When Y2InGaSe6 in P-6m2 (at 16 GPa) is calculated with GGA-PBEsol (remark: doubtful), the density of states within about 0.2 eV of the Fermi level is 0.028 states/eV per atom.
We ran r2SCAN+D3(BJ) on MgSn₅O₆ in P4mm (biaxial ε∥ = -0.75%, (001) plane) and found that its calculated band gap is 0.45 eV.
When Ti₂PtNiSi₂ in P2₁/m (sheared by +3.38% between the [100] and [010] axes) is calculated with GGA-PBEsol, the energy relative to the unstrained cell is 6.412 meV/atom and the shear stress is 4.396 GPa.
When KScNiF₆ in Imma is calculated with PBE+U, the lattice constant a is 7.366 Å, the lattice constant b is 7.677 Å and the lattice constant c is 10.66 Å.
We ran SevenNet-0 (machine-learned potential) on Ge₇Sn in P3m1 and found that its formation energy is 0.02 eV per atom.
When MgCdIn₄S₈ in F-43m is calculated with PET-OMAD-S (machine-learned potential), the shear modulus (Hill average) is 22.16 GPa, the Young's modulus (Hill average) is 59.99 GPa, the elastic constant C11 is 84.78 GPa, the elastic constant C12 is 59.90 GPa, the elastic constant C44 is 32.61 GPa and the Poisson's ratio (Hill average) is 0.353.
We ran GGA-PBEsol on Ga₂BAl₃N₆ in P31m (biaxial ε∥ = -1%, (0001) plane) and found that its mean electron effective mass is 0.30 electron masses.
When body-centered cubic Mo is calculated with EAM (force field), the volume is 15.6 Å³ per atom. When Mo (Im-3m) is measured, the volume is 15.59 Å³/atom (diffraction).
We ran PBE+D3(BJ) on InGaTe₂ in P-6m2 and found that its volume is 32.3 Å³ per atom.
When PbMgSSe in R3m is calculated with GGA-PBEsol, the density is 4.867 g/cm³, the mean distance to the nearest neighbour is 2.599 Å, the lattice constant a is 4.095 Å, the lattice constant c is 24.14 Å and the mean distance from the Mg site to its 4 nearest neighbours is 2.503 Å.
We ran PET-OMat-S (machine-learned potential) on Na2PtI6 in Fm-3m and found that its formation energy is -0.69 eV per atom.
We ran MACE-MPA-0 (machine-learned potential) on NbMnCoAl in F-43m (biaxial ε∥ = -1.5%, (001) plane) (remark: without LO-TO splitting) and found that its highest zone-center phonon frequency is 339 cm⁻¹.